DFT results

Within r2SCAN, Sc$_5$SbBi$_4$ (space group Immm, orthorhombic) is found to have an atomic volume of 26.9 Å³ per atom. In the lab, PbS (Fm-3m) shows a volume of 25.98 Å³/atom (200 K, diffraction). PbS (lead sulfide) (space group P6$_3$mc, hexagonal) was studied in r²SCAN+rVV10, where its atomic volume equals 29.5 Å³ per atom. Experiment gives unstrained IrSi (Pnma) a volume of 13.99 Å³/atom (diffraction). orthorhombic iridium monosilicide ((001) biaxial strain, ε = +1.5%) was studied in PET-OMat-S (machine-learned potential), where its atomic volume equals 14.8 Å³ per atom. Within rev-vdW-DF2, SbS (space group P-3m1, trigonal) is found to have an atomic volume of 25.4 Å³ per atom. Ti$_2$Pt$_3$ (space group Cmcm, orthorhombic) was studied in PBEsol, where its atomic volume equals 15.3 Å³ per atom. When unstrained C6H8N10O10 (P-1) is measured, the volume is 10.11 Å³/atom (173 K, diffraction). C$_6$H$_8$N$_{10}$O$_{10}$ (space group P-1, triclinic) ((001) biaxial strain, ε = -0.5%) was studied in HSE06+D3, where its atomic volume equals 10.1 Å³ per atom. ScTa$_6$Nb$_2$ (space group P-3m1, trigonal) (under uniaxial strain of +2% in the [11-20] direction) was studied in r2SCAN, where its atomic volume equals 18.7 Å³ per atom. Experiment gives C16H11BrO (P21/c) at ambient pressure a volume of 10.64 Å³/atom (153 K, diffraction). C$_{16}$H$_{11}$BrO (space group P2$_1$/c, monoclinic) (under an applied pressure of 1.5 GPa) was studied in HSE06+D3, where its atomic volume equals 9.6 Å³ per atom. Within MACE-MPA-0+D3(BJ) (machine-learned potential), AgAlSeSO8 (space group C2/m) (C2/m order with 100% unlike pairs) is found to have an atomic volume of 13.0 Å³ per atom. IrCuS$_4$ (space group Cmmm, orthorhombic) was studied in vdW-DF, where its atomic volume equals 19.6 Å³ per atom. SrMoS$_3$ (space group Pm-3m, cubic) (under an applied pressure of 3 GPa) was studied in HSE03, where its atomic volume equals 20.6 Å³ per atom. Cu$_6$Pb (space group R-3m, rhombohedral) was studied in GFN1-xTB (tight binding) (remark: doubtful: it relaxed to a cell whose proportions differ from the given one's by over 8%), where its atomic volume equals 15.9 Å³ per atom.